Simulation summary

Formula	Symmetry	Case	Functional	Remark	Result	expt.
Li2 O6 Sb1 Ta1	R3	-	vdW-DF-cx	doubtful	hole mass (harmonic mean over directions) 2.052 m_e	-
rutile titanium(IV) oxide	P42/mnm	under biaxial strain of -1% in the (001) plane	GW (G0W0@PBEsol)	-	calculated band gap 3.2 eV	unstrained TiO2 (rutile, P42/mnm): band gap = 3.0 eV
Si2 Sn1	P6/mmm	-	r2SCAN meta-GGA	-	density of states within about 0.2 eV of the Fermi level 0.513 states/eV per atom; mean Fermi velocity 10.36 10⁵ m/s; energy relative to the P-3m1 structure 377.6 meV/atom	-
Co2 Fe1 Pt1	Pmm2	-	LDA (VWN)	-	net magnetic moment 1.5 μB per atom	-
Ag3 Li2	I4/mmm	under biaxial strain of +2.4% in the (001) plane	revPBE	doubtful: the k-mesh, or the interpolation on it, may be too coarse	density of states within about 0.2 eV of the Fermi level 0.282 states/eV per atom	-
Al1 In5 P6	Pm	under biaxial strain of -2% in the (001) plane	HSE06@PBE	-	calculated band gap 1.5 eV	-
ordered In0.5Ga0.25Al0.25P0.5As0.5	Cm	-	PET-OMat-S (machine-learned potential)	-	volume 25 Å³ per atom	-
MnPS3	C2/m	+1.5% uniaxial strain along [010]	rev-vdW-DF2	doubtful	hole mass (harmonic mean over directions) 1.077 m_e	-
As2 Cr1 P2	P21/c	-	GGA-PBE	-	net magnetic moment 0.4 μB per atom	-
In3 N7 Sc4	R3m	-	PET-MAD-S 1.6 (machine-learned potential)	-	volume 12 Å³ per atom	-
Ga2 In1 N3	Immm	-	PET-MAD-S 1.6 (machine-learned potential)	-	volume 10 Å³ per atom	-
Co8 Ti3 W1	R3m	-	GGA-PBE	-	density of states within about 0.4 eV of the Fermi level 1.469 states/eV per atom	-
2H-SnS2	P-3m1	-	GW (G0W0@PBE)	-	calculated smallest direct gap 2.585 eV	smallest direct gap = 2.88 eV (optical measurement)
Cu2Sb-type manganese aluminum germanide	P4/nmm	uniaxial [001] strain of -2%	GGA-PBEsol	-	lattice constant a 3.869 Å; lattice constant c 5.712 Å; density 6.003 g/cm³; mean distance to the nearest neighbour 2.485 Å; shortest distance from Al to its first shell of neighbours 2.486 Å; longest distance from Al to its first shell of neighbours 2.738 Å	unstrained MnAlGe (Cu2Sb type, P4/nmm): a = 3.914, c = 5.933 Å; unstrained MnAlGe (tetragonal, P4/nmm): density = 5.65 g/cm³
ordered Mg0.5Cd0.5Cl2	-	atomically thin sheet	HSE06 hybrid DFT	-	ionization potential 8.9 eV	-
Co1 Pd1 Si2	P21	-	GGA-PBE	-	mean distance from the Pd site to its 13 nearest neighbours 2.680 Å	-